With DFT-r2SCAN, we obtain for Hf₂NbSi₂ (space group P4/mbm) (remark: metallic, and in good metals electrons carry most of the heat) a ratio of bulk modulus to shear modulus of 1.43, a longitudinal speed of sound of 5.77 km/s, a transverse elastic wave velocity v_t of 3.47 km/s, an average sound velocity of 3.84 km/s, a Debye temperature of 443 K and a minimum lattice thermal conductivity κ_min of 1.1 W m-1 K-1. With r2SCAN+rVV10, we obtain for ordered Mg₀.₂₅Hg₀.₂₅Zn₀.₅Se (space group I4̄2m) a ratio of bulk modulus to shear modulus of 2.87, a longitudinal speed of sound of 3.92 km/s, a transverse elastic wave velocity v_t of 1.91 km/s, an average sound velocity of 2.15 km/s, a Debye temperature of 219 K and a minimum lattice thermal conductivity κ_min of 0.51 W m-1 K-1. Calculations on BaZn₂Ga₂ (space group P4/nmm) with DFT-r2SCAN (remark: metallic, and in good metals electrons carry most of the heat) yield a ratio of bulk modulus to shear modulus of 1.54, a longitudinal speed of sound of 3.99 km/s, a transverse elastic wave velocity v_t of 2.35 km/s, an average sound velocity of 2.61 km/s, a Debye temperature of 277 K and a minimum lattice thermal conductivity κ_min of 0.62 W m-1 K-1. With DFT-r2SCAN, we obtain for BiNbO₄ (space group C2/c) a ratio of bulk modulus to shear modulus of 1.69, a longitudinal speed of sound of 5.23 km/s, a transverse elastic wave velocity v_t of 3.01 km/s, an average sound velocity of 3.34 km/s, a Debye temperature of 413 K and a minimum lattice thermal conductivity κ_min of 1.1 W m-1 K-1. Calculations on AgAlSn (space group P2₁/m) with DFT-r2SCAN (remark: metallic, and in good metals electrons carry most of the heat) yield a ratio of bulk modulus to shear modulus of 3.34, a longitudinal speed of sound of 3.69 km/s, a transverse elastic wave velocity v_t of 1.71 km/s, an average sound velocity of 1.92 km/s, a Debye temperature of 210 K and a minimum lattice thermal conductivity κ_min of 0.53 W m-1 K-1. Calculations on KMnBi (space group P4/nmm) with r2SCAN+rVV10 yield a ratio of bulk modulus to shear modulus of 1.66, a longitudinal speed of sound of 2.89 km/s, a transverse elastic wave velocity v_t of 1.67 km/s, an average sound velocity of 1.85 km/s, a Debye temperature of 176 K and a minimum lattice thermal conductivity κ_min of 0.35 W m-1 K-1. Calculations on Ni2SnTe2 (space group P63/mmc) with r2SCAN+rVV10 (remark: metallic, and in good metals electrons carry most of the heat) yield a ratio of bulk modulus to shear modulus of 2.18, a longitudinal speed of sound of 3.44 km/s, a transverse elastic wave velocity v_t of 1.83 km/s, an average sound velocity of 2.05 km/s, a Debye temperature of 222 K and a minimum lattice thermal conductivity κ_min of 0.53 W m-1 K-1. With r2SCAN+rVV10, we obtain for Zn(C₂NF₃)₂(AsF₆)₂ (space group P2₁/c) a ratio of bulk modulus to shear modulus of 2.42, a longitudinal speed of sound of 2.92 km/s, a transverse elastic wave velocity v_t of 1.51 km/s, an average sound velocity of 1.69 km/s, a Debye temperature of 213 K and a minimum lattice thermal conductivity κ_min of 0.60 W m-1 K-1. Calculations on Sr₇Pt₃ (space group Pnma) with DFT-r2SCAN (remark: metallic, and in good metals electrons carry most of the heat) yield a ratio of bulk modulus to shear modulus of 2.23, a longitudinal speed of sound of 2.89 km/s, a transverse elastic wave velocity v_t of 1.53 km/s, an average sound velocity of 1.71 km/s, a Debye temperature of 156 K and a minimum lattice thermal conductivity κ_min of 0.31 W m-1 K-1. With DFT-r2SCAN, we obtain for ScFeRuP₂ (space group I4̄m2) (remark: metallic, and in good metals electrons carry most of the heat) a ratio of bulk modulus to shear modulus of 1.82, a longitudinal speed of sound of 7.25 km/s, a transverse elastic wave velocity v_t of 4.08 km/s, an average sound velocity of 4.54 km/s, a Debye temperature of 565 K and a minimum lattice thermal conductivity κ_min of 1.5 W m-1 K-1. With DFT-r2SCAN, we obtain for Sc2InSi (space group P21/m) (remark: metallic, and in good metals electrons carry most of the heat) a ratio of bulk modulus to shear modulus of 1.74, a longitudinal speed of sound of 5.65 km/s, a transverse elastic wave velocity v_t of 3.22 km/s, an average sound velocity of 3.58 km/s, a Debye temperature of 385 K and a minimum lattice thermal conductivity κ_min of 0.88 W m-1 K-1. Calculations on CaPdPtIn₅ (space group Imm2) with DFT-r2SCAN (remark: metallic, and in good metals electrons carry most of the heat) yield a ratio of bulk modulus to shear modulus of 2.62, a longitudinal speed of sound of 3.61 km/s, a transverse elastic wave velocity v_t of 1.82 km/s, an average sound velocity of 2.04 km/s, a Debye temperature of 213 K and a minimum lattice thermal conductivity κ_min of 0.50 W m-1 K-1. With DFT-r2SCAN, we obtain for GdPt₂Sn (space group P6₃/mmc) (remark: metallic, and in good metals electrons carry most of the heat) a ratio of bulk modulus to shear modulus of 2.67, a longitudinal speed of sound of 3.90 km/s, a transverse elastic wave velocity v_t of 1.95 km/s, an average sound velocity of 2.19 km/s, a Debye temperature of 238 K and a minimum lattice thermal conductivity κ_min of 0.58 W m-1 K-1. Calculations on Fe₃CoAs₄ (space group Pm) with DFT-r2SCAN (remark: metallic, and in good metals electrons carry most of the heat) yield a ratio of bulk modulus to shear modulus of 1.16, a longitudinal speed of sound of 5.08 km/s, a transverse elastic wave velocity v_t of 3.22 km/s, an average sound velocity of 3.54 km/s, a Debye temperature of 438 K and a minimum lattice thermal conductivity κ_min of 1.1 W m-1 K-1. With r2SCAN+rVV10, we obtain for C₁₂H₈CdN₈S₂ (space group P1̄) a ratio of bulk modulus to shear modulus of 1.83, a longitudinal speed of sound of 3.82 km/s, a transverse elastic wave velocity v_t of 2.15 km/s, an average sound velocity of 2.39 km/s, a Debye temperature of 315 K and a minimum lattice thermal conductivity κ_min of 0.89 W m-1 K-1. Calculations on Fe₂GaSi (space group P4/mmm) with DFT-r2SCAN (remark: metallic, and in good metals electrons carry most of the heat) yield a ratio of bulk modulus to shear modulus of 1.90, a longitudinal speed of sound of 7.08 km/s, a transverse elastic wave velocity v_t of 3.93 km/s, an average sound velocity of 4.38 km/s, a Debye temperature of 589 K and a minimum lattice thermal conductivity κ_min of 1.7 W m-1 K-1. Calculations on YNi₄In₆ (space group I4̄2m) with DFT-r2SCAN (remark: metallic, and in good metals electrons carry most of the heat) yield a ratio of bulk modulus to shear modulus of 1.74, a longitudinal speed of sound of 4.65 km/s, a transverse elastic wave velocity v_t of 2.65 km/s, an average sound velocity of 2.94 km/s, a Debye temperature of 328 K and a minimum lattice thermal conductivity κ_min of 0.78 W m-1 K-1. Calculations on HfTi₂Al (space group P4/mmm) with DFT-r2SCAN (remark: metallic, and in good metals electrons carry most of the heat) yield a ratio of bulk modulus to shear modulus of 1.63, a longitudinal speed of sound of 5.22 km/s, a transverse elastic wave velocity v_t of 3.03 km/s, an average sound velocity of 3.36 km/s, a Debye temperature of 383 K and a minimum lattice thermal conductivity κ_min of 0.92 W m-1 K-1. Calculations on ZrSe2S (space group P21/m) with r2SCAN+rVV10 yield a ratio of bulk modulus to shear modulus of 1.55, a longitudinal speed of sound of 3.82 km/s, a transverse elastic wave velocity v_t of 2.25 km/s, an average sound velocity of 2.49 km/s, a Debye temperature of 261 K and a minimum lattice thermal conductivity κ_min of 0.57 W m-1 K-1. Calculations on MnRh₄CuAl₂ (space group P4/mmm) with DFT-r2SCAN (remark: metallic, and in good metals electrons carry most of the heat) yield a ratio of bulk modulus to shear modulus of 2.15, a longitudinal speed of sound of 6.02 km/s, a transverse elastic wave velocity v_t of 3.22 km/s, an average sound velocity of 3.60 km/s, a Debye temperature of 453 K and a minimum lattice thermal conductivity κ_min of 1.2 W m-1 K-1. With r2SCAN+U, we obtain for pyrochlore Y₂V₂O₇ a ratio of bulk modulus to shear modulus of 2.17, a longitudinal speed of sound of 8.09 km/s, a transverse elastic wave velocity v_t of 4.32 km/s, an average sound velocity of 4.83 km/s, a Debye temperature of 639 K and a minimum lattice thermal conductivity κ_min of 1.8 W m-1 K-1. With DFT-r2SCAN, we obtain for YPt2Ge (space group Cmcm) (remark: metallic, and in good metals electrons carry most of the heat) a ratio of bulk modulus to shear modulus of 2.58, a longitudinal speed of sound of 4.33 km/s, a transverse elastic wave velocity v_t of 2.19 km/s, an average sound velocity of 2.45 km/s, a Debye temperature of 278 K and a minimum lattice thermal conductivity κ_min of 0.70 W m-1 K-1. With r2SCAN+rVV10, we obtain for Tl₂AgI₃ (space group R3̄) a ratio of bulk modulus to shear modulus of 2.49, a longitudinal speed of sound of 2.18 km/s, a transverse elastic wave velocity v_t of 1.12 km/s, an average sound velocity of 1.25 km/s, a Debye temperature of 115 K and a minimum lattice thermal conductivity κ_min of 0.23 W m-1 K-1. When it is measured, the longitudinal speed of sound is 2.169 km/s (polycrystal, 96% dense, 300 K, pulse-echo) and the transverse speed of sound is 1.138 km/s (polycrystal, 96% dense, 300 K, pulse-echo). With DFT-r2SCAN, we obtain for CaAlSn (space group P6₃/mmc) (remark: metallic, and in good metals electrons carry most of the heat) a ratio of bulk modulus to shear modulus of 1.40, a longitudinal speed of sound of 4.81 km/s, a transverse elastic wave velocity v_t of 2.91 km/s, an average sound velocity of 3.21 km/s, a Debye temperature of 323 K and a minimum lattice thermal conductivity κ_min of 0.67 W m-1 K-1. With DFT-r2SCAN, we obtain for MgNiAs (space group P4/nmm) (remark: metallic, and in good metals electrons carry most of the heat) a ratio of bulk modulus to shear modulus of 2.07, a longitudinal speed of sound of 5.37 km/s, a transverse elastic wave velocity v_t of 2.91 km/s, an average sound velocity of 3.25 km/s, a Debye temperature of 389 K and a minimum lattice thermal conductivity κ_min of 1.0 W m-1 K-1. With DFT-r2SCAN, we obtain for BaLaMg₄Pt₂ (space group Amm2) (remark: metallic, and in good metals electrons carry most of the heat) a ratio of bulk modulus to shear modulus of 2.02, a longitudinal speed of sound of 3.61 km/s, a transverse elastic wave velocity v_t of 1.97 km/s, an average sound velocity of 2.20 km/s, a Debye temperature of 224 K and a minimum lattice thermal conductivity κ_min of 0.49 W m-1 K-1. Calculations on ErRhB4 (space group Pbam) with DFT-r2SCAN (remark: metallic, and in good metals electrons carry most of the heat) yield a ratio of bulk modulus to shear modulus of 1.42, a longitudinal speed of sound of 7.13 km/s, a transverse elastic wave velocity v_t of 4.29 km/s, an average sound velocity of 4.75 km/s, a Debye temperature of 656 K and a minimum lattice thermal conductivity κ_min of 1.9 W m-1 K-1. With DFT-r2SCAN, we obtain for LaNi₂Cu₃ (space group P6/mmm) (remark: metallic, and in good metals electrons carry most of the heat) a ratio of bulk modulus to shear modulus of 2.36, a longitudinal speed of sound of 4.84 km/s, a transverse elastic wave velocity v_t of 2.52 km/s, an average sound velocity of 2.82 km/s, a Debye temperature of 343 K and a minimum lattice thermal conductivity κ_min of 0.92 W m-1 K-1. In the lab, LaNi2Cu3 (P6/mmm) shows a Debye temperature of 322.9 K (Haucke compound, polycrystal, calorimetric, low-temperature calorimetry). With DFT-r2SCAN, we obtain for V₁₂CrSn₃ (space group Pmmm) (remark: metallic, and in good metals electrons carry most of the heat) a ratio of bulk modulus to shear modulus of 1.90, a longitudinal speed of sound of 5.50 km/s, a transverse elastic wave velocity v_t of 3.06 km/s, an average sound velocity of 3.41 km/s, a Debye temperature of 414 K and a minimum lattice thermal conductivity κ_min of 1.1 W m-1 K-1. Calculations on 4Hb-TaS₂ with r2SCAN+rVV10 (remark: metallic, and in good metals electrons carry most of the heat) yield a ratio of bulk modulus to shear modulus of 1.48, a longitudinal speed of sound of 3.76 km/s, a transverse elastic wave velocity v_t of 2.24 km/s, an average sound velocity of 2.48 km/s, a Debye temperature of 275 K and a minimum lattice thermal conductivity κ_min of 0.64 W m-1 K-1. Measurements on TaS2 (1T, P-3m1) find a Debye temperature of 165 K (calorimetric, quenched with excess S; from T^3 term, counting one atom per mole, low-temperature heat capacity). Calculations on CaNb₂O₆ (space group C2/m) with DFT-r2SCAN yield a ratio of bulk modulus to shear modulus of 1.98, a longitudinal speed of sound of 6.31 km/s, a transverse elastic wave velocity v_t of 3.47 km/s, an average sound velocity of 3.86 km/s, a Debye temperature of 480 K and a minimum lattice thermal conductivity κ_min of 1.3 W m-1 K-1. Calculations on NbNi₄P₂ (space group P4₂/mnm) with DFT-r2SCAN (remark: metallic, and in good metals electrons carry most of the heat) yield a ratio of bulk modulus to shear modulus of 2.47, a longitudinal speed of sound of 6.66 km/s, a transverse elastic wave velocity v_t of 3.42 km/s, an average sound velocity of 3.83 km/s, a Debye temperature of 504 K and a minimum lattice thermal conductivity κ_min of 1.5 W m-1 K-1.